Simulation summary

DFT-PBE run on InGaAlN3(11-20) surface (space group P3m1), slab thickness = 4.9 Å finished: CBM depth below vacuum = 4.41 eV
DFT-PBEsol run on α-CsCl (space group Pm-3m), neutral Cs interstitial, 32-atom cell finished: maximum host-atom displacement = 0.920 Å
DFT-r2SCAN run on ScS, (110) film, about 9 Å thick finished: density of states within about 0.2 eV of the Fermi energy = 0.696 states/eV per atom
DFT-r2SCAN run on Cu4Al3 (space group C2/m) finished: density of states within about 0.2 eV of the Fermi energy = 0.231 states/eV per atom
PET-OMat-S (machine-learned potential) run on ZrO2(100) surface (space group Pca21), slab thickness = 7.9 Å finished: surface formation energy = 1.07 J/m^2; vs expt.: ZrO2 (monoclinic, P21/c): mean surface energy 2.9 J/m² (surface enthalpy, hydrated surface, averaged over facets, calorimetry on nanoparticles)
DFT-PBE run on ordered Ge0.75Si0.25 (space group P-1), neutral Vac_{Si} defect (next to 4 Ge), 32-atom supercell finished: avg. 1NN radial relaxation around the defect (+ outward, − inward) = -0.172 Å, maximum host-atom displacement = 0.447 Å
PBE+D3(BJ) run on HfTe5 (space group Cmcm), neutral Vac_{Te} defect (next to 1 Hf and 5 Te), 36-atom supercell (remark: doubtful) finished: cell spin magnetic moment = 0.191 Bohr magnetons, largest local spin magnetic moment μ_spin = 0.030 Bohr magnetons
MACE-MPA-0 (machine-learned potential) run on ordered Hf0.4Zr0.6N (space group C2/m) finished: V/N = 12.0 Å3/atom
DFT-PBE run on BaMg2Bi2 (space group P-3m1), Cs_{Ba} defect, 1 in every 6 substituted (remark: doubtful) finished: substitution energy = 1.82 eV
PET-OMat-S (machine-learned potential) run on wulfenite (PbMoO4), (001) facet, slab thickness = 9.0 Å finished: surface formation energy = 0.22 J/m^2
DFT-PBE run on Hf2SnSiO8 (space group P-1) finished: V/N = 10.6 Å3/atom
DFT-PBEsol run on Na4Mg4Sb3P (space group Cm), neutral Na vacancy (site 4 of 4), 48-atom cell (remark: doubtful) finished: cell spin magnetic moment = 0.128 Bohr magnetons, largest local spin magnetic moment μ_spin = 0.016 Bohr magnetons
MACE-MPA-0 (machine-learned potential) run on YMn6SnSi3Ge2 (space group P-6m2) finished: V/N = 14.6 Å3/atom
DFT-PBE run on α-LiGaO2, neutral H_{i} defect, 28-atom cell, chemical potentials of the pure elements (remark: doubtful: it includes the strain energy of another functional's geometry) finished: formation energy = 3.49 eV
DFT (LDA) run on FeB-type TiSi(010) surface, slab thickness = 9.1 Å (remark: doubtful: it includes the strain energy of another functional's geometry) finished: surface formation energy = 2.29 J/m^2
DFT-PBE run on orthorhombic PdSi(001) surface, slab thickness = 9.1 Å finished: WF = 4.63 eV
DFT-PBEsol run on cubic SrF2 (space group Fm-3m) finished: theoretical minimum direct band gap = 7.002 eV
PET-MAD-S 1.6 (machine-learned potential) run on rock-salt HfC(001) surface, slab thickness = 4.7 Å finished: surface formation energy = 1.88 J/m^2; vs expt.: HfC (phase not stated): mean surface energy 2.13 J/m² (1723 K, multiphase equilibrium)
DFT-PBEsol run on chalcopyrite LiInTe2 finished: density = 4.831 g cm⁻³, average nearest-neighbor distance ⟨dNN⟩ = 2.744 Å, cell parameter a = 6.416 Å, lattice parameter c = 12.59 Å, mean Li–neighbor distance (4 nearest neighbors) = 2.728 Å; vs expt.: density 4.87 g/cm³ (tetragonal), a = 6.398, c = 12.46 Å (chalcopyrite)
DFT-PBE run on B3P2Sb(11-20) surface (space group P3m1), slab thickness = 8.5 Å finished: surface formation energy = 1.17 J/m^2
DFT (LDA) run on ZrSnSe4 (space group C2/m), free-standing 2D crystal, N = 4 layers finished: density of states within about 0.2 eV of the Fermi energy = 0.284 states/eV per atom
SevenNet-0 (machine-learned potential) run on Hf2Zr4C3N3 (space group C2/m) finished: formation energy = -1.38 eV atom⁻¹
DFT-PBEsol run on CsRbTiF6(11-20) surface (space group P3m1), slab thickness = 9.1 Å finished: IP = 7.92 eV
DFT-PBEsol run on CdCl2, neutral Vac_{Cl} defect in a sheet, 36-atom supercell finished: thickness excluding van der Waals radii = 3.026 Å, avg. 1NN radial relaxation around the defect (+ outward, − inward) = -0.065 Å, maximum host-atom displacement = 0.172 Å
DFT (LDA) run on Ag4WO4 (space group I4/mmm) finished: theoretical minimum direct band gap = 0.866 eV
DFT-PBEsol run on Al5PAs3Sb (space group Cm), (010) surface, 4.1 Å film finished: CBM depth below vacuum = 3.82 eV
PBE+D3(BJ) run on Bi5SbSeTe8 (space group P1), neutral Se_{Te} defect (site 6 of 8), 30-atom cell, chemical potentials of the pure elements finished: formation energy = -0.18 eV
DFT-PBEsol run on Ag2NiSn(100) surface (space group Pmn21), slab thickness = 6.8 Å finished: average nearest-neighbor distance ⟨dNN⟩ = 2.712 Å, separation of the film's two opposite outermost atomic planes = 4.853 Å, minimum distance between any two atoms = 2.591 Å
PET-OMAD-S (machine-learned potential) run on rutile SnO2, neutral H_{i} defect, 24-atom cell, Sn-rich growth conditions finished: formation energy = 0.42 eV
EAM (force field) run on PdNi(100) surface (space group Pmmn), slab thickness = 8.1 Å finished: surface formation energy = 1.81 J/m^2
DFT-PBEsol run on ordered In0.4Ga0.6As (space group C2) finished: bulk modulus = 59 GPa
MACE-MPA-0 (machine-learned potential) run on h-TiAl2 finished: V/N = 15.8 Å3/atom; vs expt.: volume 16.09 Å³/atom (diffraction)